Simulation summary

Q: What does r2SCAN give for olivine GeInLiO4?
A: The cell volume per atom is 11.7 Å³/atom.

Task: estimate the r2SCAN+D4 result for BrH4OP (space group Cm).
Answer: magnetic moment 0.00 μB/atom

Task: estimate the r2SCAN+rVV10 result for AgBr3Hg (space group Cc).
Answer: modulus of rigidity 5 GPa and elastic modulus (E) 13 GPa

Measurements on Cl9K3W2 (P63/m) find a formation enthalpy of -2355 kJ/mol (298 K, combustion and solution calorimetry).
Task: estimate the r2SCAN result for Cl9K3W2 (space group R3m).
Answer: formation energy per atom -1.55 eV/atom

As measured, FeNiO4V (spinel, Fd-3m) has a saturation moment per atom of 0.1 μB (0 K).
Q: What does r2SCAN+U give for FeNiO4V (space group Pnma)?
A: The maximum on-site magnetic moment is 3.67 μB, the magnetization is 0.00 T and the energetic preference for ferromagnetism over the lowest-lying alternative ordering is -106 meV per magnetic atom.

Q: What does r2SCAN give for Au2Ba (space group P6/mmm)?
A: The magnetic moment is 0.00 μB/atom.

Q: What does r2SCAN give for K2SrWO5 (space group Fmm2)?
A: The theoretical Eg (direct) is 3.76 eV.

Task: estimate the HSE06 result for Lu2O5SrZn (space group Cmcm).
Answer: theoretical Eg (direct) 4.94 eV

Task: estimate the r2SCAN result for AsBeCu (space group F-43m).
Answer: magnetic moment 0.00 μB/atom

Q: What does r2SCAN+rVV10 give for FeNaP (space group P4/nmm)?
A: The formation energy per atom is -0.47 eV/atom.

Q: What does r2SCAN+U give for BCo3O6 (space group P21) (nonmagnetic calculation)?
A: The cell volume per atom is 8.2 Å³/atom.

Q: What does r2SCAN give for NaCaSbO4 (space group P2/c)?
A: The density is 3.74 g/cm3 and the cohesive energy (E_coh) is 4.57 eV/atom.

Task: estimate the PBE result for MnTa3O6 (space group Immm).
Answer: maximum on-site magnetic moment 4.11 μB, magnetization 0.00 T, abs((N_↑ − N_↓)/(N_↑ + N_↓)) at EF 0.0 % and energetic preference for ferromagnetism over the lowest-lying alternative ordering -23 meV per magnetic atom

Task: estimate the r2SCAN+D4 result for NSOF5 (space group Pm).
Answer: density 2.33 g/cm3

Task: estimate the r2SCAN result for Cs2F6MgV (space group Fm-3m).
Answer: theoretical Eg (direct) 2.87 eV

Q: What does r2SCAN give for Al12Tc (space group Im-3)?
A: The magnetic moment is 0.00 μB/atom.

Task: estimate the HSE06 result for La4O4Te3 (space group Amm2).
Answer: formation energy per atom -2.84 eV/atom

Q: What does PBE give for ottemannite (S3Sn2)?
A: The magnetic moment is 0.00 μB/atom.

Q: What does r2SCAN give for Cs2Te3 (space group Cmc21)?
A: The r2SCAN electronic dielectric constant is 7.49.

Q: What does HSE06 give for Ba2ZrTiS6 (space group P3m1)?
A: The theoretical band gap is 0.44 eV.

Experimentally, CsBF4 (Pnma) has a volume of 18.14 Å³/atom (diffraction).
Task: estimate the PBE result for CsBF4 (space group F-43m).
Answer: cell volume per atom 20.4 Å³/atom

Q: What does HSE06 give for Ag2LiO4V (space group C2/c)?
A: The theoretical Eg (direct) is 2.72 eV.

Measurements on InO6Sr2Ta (C2/m) find a volume of 13.61 Å³/atom (diffraction).
Task: estimate the r2SCAN result for InO6Sr2Ta (space group R32).
Answer: cell volume per atom 13.5 Å³/atom

Task: estimate the r2SCAN+rVV10 result for Bi3Gd5 (space group P63/mcm).
Answer: density 9.86 g/cm3 and D(EF) 0.47 per eV per atom

Q: What does r2SCAN+rVV10 give for HfTaTe (space group P4/nmm)?
A: The formation energy per atom is -0.52 eV/atom.

Task: estimate the r2SCAN+rVV10 result for AlP (space group P-3m1).
Answer: cell volume per atom 21.1 Å³/atom

Task: estimate the HSE06 result for K2MgS4Sn (space group I-4).
Answer: theoretical Eg (direct) 3.59 eV

Q: What does AFQMC on the volume (against r2SCAN) give for Ge2LiO6Sc (space group R3)?
A: The AFQMC volume correction is 0.0 %.

Q: What does r2SCAN give for Eu2Co3RuP4 (space group C222)?
A: The K0 is 93 GPa.

Q: What does r2SCAN give for BaF6Pu (space group C2) (remark: the magnetic order is undecided)?
A: The maximum on-site magnetic moment is 3.56 μB and the magnetization is 0.41 T.

Measurements on Co2NbSn (Fm-3m) find a saturation moment per atom of 0.13 μB (L2_1).
Q: What does r2SCAN give for Co2NbSn (space group Fm-3m)?
A: The maximum on-site magnetic moment is 1.45 μB, the magnetization is 0.60 T, the abs((N_↑ − N_↓)/(N_↑ + N_↓)) at EF is 93 % and the energetic preference for ferromagnetism over the lowest-lying alternative ordering is 85 meV per magnetic atom.

Task: estimate the r2SCAN+U, with Eu²⁺ and U = 5 eV result for AlEuHO2 (space group P4/mmm).
Answer: lowest empty 4f level in r2SCAN+U 11.7 eV and highest filled 4f level in r2SCAN+U 1.5 eV